Computed values

RuO2 (P42/mnm)
functional: PET-OMAD-S (machine-learned potential)
G_H: 91.85 GPa
Hill Young's modulus E_H: 246.9 GPa
C11: 289.8 GPa
C12: 249.8 GPa
C13: 194.8 GPa
C33: 575.2 GPa

Se1 Zn1, under biaxial strain of -2.4% in the (001) plane
functional: GGA-PBEsol
G_H: 28.28 GPa
Hill Young's modulus E_H: 75.01 GPa
strain-induced change in total energy: 7.353 meV per atom
mean in-plane stress σ_∥ (positive = tensile): -2.074 GPa
Poisson's ratio (Voigt–Reuss–Hill average): 0.326
experiment: unstrained Se1 Zn1 (F-43m): shear modulus 28.5 GPa (polycrystal), Poisson's ratio 0.29; unstrained Se1 Zn1 (cubic, F-43m): Young's modulus 67.2 GPa

perovskite KMgF3 (No. 221)
functional: GGA-PBEsol
G_H: 47.03 GPa
Hill Young's modulus E_H: 116.1 GPa
C11: 139.0 GPa
C12: 39.78 GPa
C44: 45.38 GPa
experiment: shear modulus 47 GPa (cubic perovskite), C11 138 GPa, C12 44.1 GPa (298 K, ultrasonic pulse superposition), C44 50 GPa (298 K, ultrasonic pulse superposition)

Ge1 O4 Pb1 (No. 109)
functional: PET-OMAD-S (machine-learned potential)
remark: doubtful: the cell is unstable against strain in DFT
G_H: 38.86 GPa
Hill Young's modulus E_H: 107.3 GPa
Poisson's ratio (Voigt–Reuss–Hill average): 0.381
longitudinal wave speed c_L in a polycrystal: 5.013 km s⁻¹
polycrystalline transverse sound velocity: 2.196 km s⁻¹
Debye temperature from elastic wave velocities: 324.2 K